Calculated properties

Q: What does DFT-HSE06 give for Na2ZnSnO4 in I-4?
A: The calculated bandgap energy is 3.2 eV.

Q: What does DD-RSH-CAM with spin-orbit coupling give for Sr(NH3)2Te in C2/c?
A: The calculated bandgap energy is 3.8 eV.

Q: What does DFT-r2SCAN give for MgAs2O6 in P-31m?
A: The calculated bandgap energy is 4.0 eV.

Task: estimate the DFT-HSE06 result for Na4ZnGa12P10 in I-43m.
Answer: calculated bandgap energy 1.0 eV

In the lab, HfO2 (amorphous) shows a band gap of 5.7 eV (electron energy loss spectroscopy).
Q: What does r²SCAN0 give for HfO2 in Pnma?
A: The calculated bandgap energy is 7.5 eV.

Task: estimate the DFT-HSE06 result for BaW6Te6 in P-6.
Answer: calculated bandgap energy 0.0 eV

Q: What does DFT-HSE06 give for MgZnAsI in R-3m?
A: The calculated bandgap energy is 1.6 eV.

Q: What does DFT-HSE06 give for GeSiTe3 in R-3?
A: The calculated bandgap energy is 1.7 eV.

Q: What does DFT-r2SCAN give for Cs2Rb3KTa2O8 in R3?
A: The calculated bandgap energy is 4.1 eV.

Task: estimate the DFT-HSE06 result for GaSiS in R-3m.
Answer: calculated bandgap energy 1.9 eV

Q: What does DFT-r2SCAN give for BiTeF in R-3m?
A: The calculated bandgap energy is 0.7 eV.

Q: What does HSEsol give for NaCuSnGeTe3 in P6_3mc?
A: The calculated bandgap energy is 1.3 eV.

Task: estimate the r²SCAN+rVV10 result for AuAsI in P-1.
Answer: calculated bandgap energy 0.8 eV

Q: What does DFT-r2SCAN give for Mg6Ti2VO5N4 in P2/c?
A: The calculated bandgap energy is 0.1 eV.

Task: estimate the r²SCAN+rVV10 result for BNH in C2/m.
Answer: calculated bandgap energy 4.7 eV

Task: estimate the an optimally tuned hybrid with spin-orbit coupling result for CsCuHg5As4Te4Se8 in I-4.
Answer: calculated bandgap energy 1.9 eV

Task: estimate the DFT-HSE06 result for Al2CS in R-3m.
Answer: calculated bandgap energy 3.3 eV

Q: What does DFT-r2SCAN give for Ti3TaFe8AlSi3 in Pm-3m?
A: The calculated bandgap energy is 0.8 eV.

Q: What does HSEsol give for Ba3SrSc2Ta2O12 in Pn-3m?
A: The calculated bandgap energy is 4.7 eV.

Q: What does DFT-HSE06 give for CsSn3SiB7N7F11 in P1?
A: The calculated bandgap energy is 5.2 eV.

Task: estimate the DFT-HSE06 result for KAcTe2 in R-3m.
Answer: calculated bandgap energy 2.5 eV

Q: What does DFT-HSE06 give for TiSi3C4 in P3m1?
A: The calculated bandgap energy is 1.7 eV.

Q: What does r²SCAN+rVV10 give for Cs4Te3S3 in P2_1/m?
A: The calculated bandgap energy is 1.2 eV.

Q: What does TASK give for MgSnP2 in P-4m2?
A: The calculated bandgap energy is 1.5 eV.

Q: What does DFT-HSE06 give for HgGa2GeAs4 in I-4?
A: The calculated bandgap energy is 0.1 eV.

Q: What does DD-r²SCANH with spin-orbit coupling give for Rb3MgTiBr9 in P3m1?
A: The calculated bandgap energy is 3.2 eV.

Task: estimate the DFT-r2SCAN result for Tb4YN3 in P6_3/mmc (remark: 4f levels left out).
Answer: calculated bandgap energy 0.0 eV

Q: What does DFT-r2SCAN give for BaCu2O in P4/nmm?
A: The calculated bandgap energy is 0.0 eV.

Task: estimate the DFT-r2SCAN result for Cs4HgGa12Sb6P4 in I-43m.
Answer: calculated bandgap energy 1.1 eV

Q: What does DFT-HSE06 give for Zn3Be11S13 in P1?
A: The calculated bandgap energy is 2.4 eV.

In the lab, In0.25Ga0.75N (alloy, wurtzite, P63mc) shows a band gap of 2.71 eV (film, spectroscopic ellipsometry).
Task: estimate the DFT-HSE06 result for InGa3N4 in Cm.
Answer: calculated bandgap energy 2.2 eV

Task: estimate the r²SCAN+rVV10 result for Ba2AgAs in Fm-3m.
Answer: calculated bandgap energy 0.4 eV